Computed values

DFT-r2SCAN gives W₂VO₆ (space group P4₂/mnm, no. 136) a density of 8.81 g/cm³, a cohesive energy of 6.49 eV/atom and a states at Fermi level of 0.077 per eV per atom.
DFT-r2SCAN predicts that GeRe₂O₆ (space group Pbcn, no. 60) has a magnetic moment of 0.00 μB/atom.
DFT-HSE06 predicts that Pd3Pt5Se8 (space group Pmmm) has a formation energy of -0.49 eV/atom.
DFT-r2SCAN predicts that LiRu7N (space group Cmc21) has a formation energy of -0.07 eV/atom.
r2SCAN, with independent particles gives NbInO₃ (space group Fd3̄m, no. 227) a film's extinction coefficient k at 248 nm of 2.09 and a film's refractive index n at 248 nm of 2.03.
Boltzmann equation in the hybrid HSE06 predicts that calcium oxide (temperature: 300) has a mean lattice thermal conductivity at 300 K by the Boltzmann equation in HSE06 of 25.44 W/(m K), a lattice thermal conductivity in its worst direction at 300 K by the Boltzmann equation in HSE06 of 25.44 W/(m K), a ratio of the best direction's lattice thermal conductivity to the worst's at 300 K by the Boltzmann equation in HSE06 of 1.00, a mean width of the phonons, as a share of their frequency, at 300 K by the Boltzmann equation in HSE06 of 1.60 % and a share of the lattice thermal conductivity that is tunnelling between modes at 300 K by the Boltzmann equation in HSE06 of 1.00 %. In experiments on it, the thermal conductivity is 27 W/(m K) (300 K).
DFT-r2SCAN gives a HgCaSi(100) slab (space group F4̄3m, no. 216) a surface energy of 0.59 J/m2.
r2SCAN+rVV10 gives magnesium selenide (space group P6₃/mmc, no. 194) a formation energy of -1.47 eV/atom. Experiment gives MgSe (phase not stated) a formation enthalpy of -272.9 kJ/mol.
DFT-r2SCAN predicts that LaGdAl2O6 (space group R32) has a density of 6.97 g/cm³, an energy above competing phases of 17 meV/atom and a cohesive energy of 6.80 eV/atom.
DFT-HSE06 gives indium tellurate (space group P4₂/mnm, no. 136) a magnetic moment of 0.00 μB/atom.
DFT-r2SCAN predicts that ThCaP₂ (space group R3̄m, no. 166) has a magnetic moment of 0.00 μB/atom.
r2SCAN+U gives AuCu₃O₂ (space group I4₁32, no. 214) a volume of 14.1 Å³/atom.
r2SCAN+rVV10 predicts that SnAl₂Te (space group I4̄2d, no. 122) has a lattice thermal conductivity in its best direction at 300 K by the Boltzmann equation in r2SCAN of 19.28 W/(m K).
DFT-r2SCAN gives Al₃RuRe₄ (space group P4/mmm, no. 123) a reflectance at 58.4 nm by TDDFT of 28.2 %, a reflectance at 30.4 nm by TDDFT of 0.35 %, a depth of absorption at 58.4 nm by TDDFT of 6.3 nm and a depth of absorption at 30.4 nm by TDDFT of 41.4 nm.
DFT-r2SCAN gives a C15 Co₂Lu(331) slab a work function of 3.35 eV.
DFT-HSE06 predicts that InCd₃HgTe₅I (space group R3c, no. 161) has a calculated band gap of 1.38 eV.
r2SCAN+D4 predicts that 2H-TaTe2 (space group P63/mmc) has a magnetic moment of 0.00 μB/atom.
GW (G0W0 from r2SCAN) gives diaspore (aluminum oxyhydroxide) a calculated band gap of 9.21 eV.
DFT-r2SCAN predicts that UPaCs₂O₆ (space group Fm3̄m, no. 225) has a formation energy of -3.20 eV/atom.
DFT-r2SCAN gives a germanium arsenide(112̄0) slab (space group R3m, no. 160) a surface energy of 1.10 J/m2.
DFT-r2SCAN predicts that marcasite-type iron diselenide has a bulk modulus of 125 GPa. As measured, FeSe2 (Pnnm) has a bulk modulus of 121.6 GPa (marcasite type (ferroselite), single crystal, 298 K, second-order Birch-Murnaghan fit to 46 GPa, X-ray diffraction under pressure).
HSE06+D3 predicts that Cu₂BaO₄ (space group P4/mnc, no. 128) has a calculated band gap of 2.86 eV.
Boltzmann equation in r2SCAN+rVV10 predicts that Ag3AuIn2Ga2Te8 (space group P2) has a share of the lattice thermal conductivity that is tunnelling between modes at 300 K by the Boltzmann equation in r2SCAN of 26.00 %, a ratio of the best direction's lattice thermal conductivity to the worst's at 300 K by the Boltzmann equation in r2SCAN of 1.26, a lattice thermal conductivity in its worst direction at 300 K by the Boltzmann equation in r2SCAN of 0.40 W/(m K), a mean width of the phonons, as a share of their frequency, at 300 K by the Boltzmann equation in r2SCAN of 6.00 % and a mean lattice thermal conductivity at 300 K by the Boltzmann equation in r2SCAN of 0.46 W/(m K).
r2SCAN+rVV10 predicts that NdKO₂ (space group P6₃/mmc, no. 194) has a density of 5.10 g/cm³ and an energy above competing phases of 7 meV/atom. In the lab, NdKO2 (α-NaFeO2 type, R-3m) shows a density of 5.16 g/cm³ (X-ray density).
DFT-r2SCAN predicts that Zr₇Sc₂₀N₂₆ (space group Fm3̄m, no. 225) has a bulk modulus of 218 GPa.
Boltzmann equation in r2SCAN+U, with Pb's mass set to 40 gives PbVO3 (space group P4mm) (temperature: 300, mass of: Pb, mass: 40.0) (remark: without scattering by spins) a lattice thermal conductivity along b at 300 K by the Boltzmann equation in r2SCAN+U, with one element's mass changed of 16.81 W/(m K) and a lattice thermal conductivity along c at 300 K by the Boltzmann equation in r2SCAN+U, with one element's mass changed of 8.37 W/(m K).
DFT-r2SCAN gives a Nb₂TaNaO₅F₆(001) slab (space group C2/c, no. 15) a surface energy of 0.25 J/m2.
DFT-r2SCAN gives TbTa4Fe10Al5 (space group I4/mmm) a formation energy of -0.16 eV/atom.
DFT-r2SCAN predicts that P2O5 (space group C2/c) has a Debye mean of the sound speeds of 5.87 km/s, a highest sound speed in any direction of 11.69 km/s, a lowest sound speed in any direction of 4.16 km/s, an acoustic impedance of a polycrystal of 33.8 MRayl and a least lattice thermal conductivity at 300 K by Cahill's model of 1.66 W/(m K).
DFT-r2SCAN predicts that IrRe₉ (space group Amm2, no. 38) has a calculated band gap of 0.00 eV.
DFT-r2SCAN gives InZn₃CuS₅ (space group P1, no. 1) a shear modulus of 32 GPa and a Young's modulus of 84 GPa.
DD-RSH-CAM with spin-orbit coupling predicts that In₄LaRbI₈ (space group I4̄, no. 82) has a calculated excess of the least direct gap over the band gap by DD-RSH-CAM of 0.16 eV.